TlAgTe2 (I-4m2): theory against experiment

### Formation energy
| source | value | notes |
|---|---|---|
| r2SCAN | -0.049 eV/atom | calculated |
| vdW-DF-cx | -0.007 eV/atom | calculated |
| RPBE | -0.035 eV/atom | calculated |
| LAK | -0.044 eV/atom | calculated |
| HSEsol | -0.019 eV/atom | calculated |
| PBEsol | -0.005 eV/atom | calculated |
| PBE0 | -0.027 eV/atom | calculated |
| rVV10 | -0.016 eV/atom | calculated |
| HSE06 | -0.035 eV/atom | calculated |
| PBE | -0.033 eV/atom | calculated |
| vdW-DF3-opt2 | -0.015 eV/atom | calculated |
| LDA | 0.016 eV/atom | calculated |
| r2SCANh | -0.043 eV/atom | calculated |
| r2SCAN0 | -0.034 eV/atom | calculated |
| expt. | -71.51 kJ/mol, or -0.1853 eV/atom | formation enthalpy, 298 K, EMF |
| expt. | -62.1 kJ/mol, or -0.1609 eV/atom | formation enthalpy, 298 K, EMF |